DFT results

Crystal	Space group	Case	Theory	Theoretical smallest direct gap [eV]	experiment
C10H8Br2F2N2Pd	P-1	at 0.5 GPa	HSE06	3.531	-
SO2	Fm-3m	-	TASK	1.190	-
ZrTiO4	C2/m	-	TPSS	3.223	ZrTiO4 (alloy, Pbcn): band gap 3.65 eV (diffuse reflectance at room temperature)
ordered K0.5Rb0.5SeO4F	P1	-3% biaxial strain in the (010) plane, other dimensions held	HSEsol	5.161	-